Crystal, Space group, Case, Theory, Remark, Result, experiment
In₅Ga₃Te₃Se₅, Cm, -, PBE+D3(BJ), -, cell parameter a 33.93 Å; cell parameter along the b axis 4.048 Å; lattice parameter c 7.040 Å; density 5.467 g/cm^3; average distance from each atom to its closest neighbor 2.615 Å; lattice parameter β (conventional cell) 101.3 degrees, -
HfZrNi₂Si₄, Pm, +1.5% biaxial strain in the (001) plane, DFT (PBEsol), -, electronic density of states near the Fermi level (within about 0.2 eV) 0.310 states/eV per atom; strain energy 4.497 meV/atom; mean biaxial stress (tension positive) 3.404 GPa, -
RuO2, P42/mnm, -, DFT-LDA, without LO-TO splitting, maximum zone-center phonon frequency (no LO-TO splitting) 751 1/cm, "highest zone-centre phonon 716 cm⁻¹ (rutile, single crystal, B2g, highest of Raman-active modes only, Raman scattering)"
Au3Ag3In2, Pmm2, -, PET-MAD-S 1.6 (machine-learned potential), -, Hill-averaged shear modulus G_H 16.61 GPa; modulus of elasticity (Hill average) 46.56 GPa, -
InGaPAs, I2₁2₁2₁, -0.5% uniaxial strain along [010], DFT (PBEsol), -, largest Ga–ligand distance in the first coordination shell 2.473 Å; mean ε_trans 0.169 %, -
NbMoS₃Se, -, "sheet, +1.5% uniaxial strain along a shortest lattice vector, other dimensions held", rev-vdW-DF2, -, electronic density of states near the Fermi level (within about 0.2 eV) 0.460 states/eV per atom, -
cubic LaAlO₃, -, +2.25% shear strain between [001] and [110], DFT (PBE), -, lowest q = 0 optical phonon frequency ν_opt (minus sign if imaginary) 121.8 1/cm, -
YSc2InN4, P4mm, at 2.5 GPa, DFT (PBE), -, calculated direct band gap 0.433 eV, -
BiRuO₃, R3c, "-3.6% biaxial strain in the (0001) plane, other dimensions held", vdW-DF-cx, -, electronic density of states near the Fermi level (within about 0.2 eV) 0.603 states/eV per atom, -
Au₂ScGaS₄, P3̄m1, -, r2SCAN+D3(BJ), -, lowest q = 0 optical phonon frequency ν_opt (minus sign if imaginary) 20.43 1/cm, -
PbZnS₂, P3m1, -, DFT (r2SCAN), doubtful: it includes the strain energy of another functional's geometry, formation energy per atom -0.67 eV atom⁻¹, -
GeScSbSe₄, I4̄m2, -, DFT (r2SCAN), -, cell volume per atom 24.9 A^3/atom, -
Mn₃Fe₂RuAs₃, Amm2, -0.8% uniaxial strain along [100], DFT (PBE), -, cell volume per atom 13.7 A^3/atom, -
K2InGaSe4, I-42m, on the lattice of Tl2InGaSe4, DFT-LDA, -, calculated direct band gap 2.018 eV, -
AlB₂N₃, C2/m, at 1.5 GPa, r2SCAN+rVV10, -, cell parameter a 13.31 Å; cell parameter along the b axis 2.655 Å; lattice parameter c 7.959 Å; density 2.529 g/cm^3; average distance from each atom to its closest neighbor 1.485 Å; min. B–1NN distance 1.407 Å, -
Pb₂Ag₂CTe, P6̄m2, -, PW91, -, calculated electronic band gap 0.00 eV, -
CdHgSe2, P3m1, -, PET-OMat-S (machine-learned potential), -, formation energy per atom -0.41 eV atom⁻¹, -
YGaO₃, P6₃/mmc, -, rSCAN, -, cell volume per atom 12.4 A^3/atom, -
InBr, Cmcm, -, DFT (PBE), -, lowest q = 0 optical phonon frequency ν_opt (minus sign if imaginary) 17.15 1/cm, -
corundum-type In₂S₃, -, +2% biaxial strain in the (10-10) plane, PBE0@PBE, "doubtful: the step to a band edge, which was taken from another method's bands, may not hold here", calculated electronic band gap 1.48 eV, "unstrained In2S3 (β, I41/amd): band gap 2.0 eV (direct)"
Si₂CO₆, C2, "-1.5% biaxial strain in the (001) plane, other dimensions held", DFT-LDA, -, electron effective mass 0.55 mₑ, -
HfTiSe4, Cmmm, +1.5% uniaxial strain along [100], PET-MAD-S 1.6 (machine-learned potential), -, cell volume per atom 24.5 A^3/atom, -
CrMn₂, Fmmm, -, DFT (PBEsol), -, electronic density of states near the Fermi level (within about 0.2 eV) 1.571 states/eV per atom; average Fermi velocity 2.701 10⁵ m/s; degree of spin polarisation around E_F 40.75 %; largest atomic spin magnetic moment 0.811 μ_B, -
MgZnO₂, P3m1, -, PBE0@PBE, -, calculated direct band gap 4.885 eV, "MgZnO2 (alloy, P63mc): band gap 4.5 eV (film)"
LuSe, P63mc, -, DFT (PBEsol), -, cell volume per atom 28.0 A^3/atom, LuSe (Fm-3m): volume 21.67 Å³/atom (diffraction)
CsCl-type SiRu, -, +1.6% biaxial strain in the (001) plane, DFT (PBEsol), -, density 8.509 g/cm^3; average distance from each atom to its closest neighbor 2.540 Å; min. Ru–1NN distance 2.540 Å; largest Ru–ligand distance in the first coordination shell 2.540 Å; strain perpendicular to the (001) plane -0.820 %, "unstrained SiRu (β, B2, Pm-3m): density 8.5 g/cm³"
Si-II, -, -, DFT (PBEsol), doubtful, relative total energy (Pm3̄m phase taken as zero) -63.50 meV/atom, -
BaRhAgIn₂, I4mm, -, LAK, -, electronic density of states near the Fermi level (within about 0.2 eV) 0.579 states/eV per atom, -
MoSi2-type HfPd₂, -, +1.6% biaxial strain in the (001) plane, DFT (PBE), -, lowest q = 0 optical phonon frequency ν_opt (minus sign if imaginary) 121.7 1/cm, -
B2 AuZn, Pm-3m, +2% biaxial strain in the (001) plane, DFT (r2SCAN), -, cell volume per atom 15.8 A^3/atom, unstrained AuZn (Pm-3m): volume 15.48 Å³/atom (diffraction)
SbNbSe₄, Cmmm, -, DFT (PBEsol), -, electronic density of states near the Fermi level (within about 0.2 eV) 0.363 states/eV per atom, -
Sn2CGe, P-4m2, -, SevenNet-l3i5 (machine-learned potential), -, lowest q = 0 optical phonon frequency ν_opt (minus sign if imaginary) 72.96 1/cm, -